Computed values

AlAg [Pbcm], m/n superlattice, m = 2, n = 2 | r2SCAN meta-GGA | cell volume per atom 16.3 Å³/atom; vs expt.: AlAg (R-3m): volume = 17.18 Å³/atom (diffraction)
YAlSi [Cmcm] | PET-OMAD-S (machine-learned potential) | cell volume per atom 19.1 Å³/atom; vs expt.: volume = 19.57 Å³/atom (diffraction)